DFT results

1. α-Zn₂V₂O₇ [C2/c, no. 15]: HSE06 static dielectric constant 10; vs experimental value: static permittivity = 9.67 (polycrystal, microwave dielectric measurement)
2. Sc₆TeO₁₂ [R3̄, no. 148]: r²SCAN static dielectric constant 18
3. AgZn₃GaS₅ [P1, no. 1]: HSE06 static dielectric constant 8
4. ilmenite-type ZnSnO₃: r²SCANh static dielectric constant 13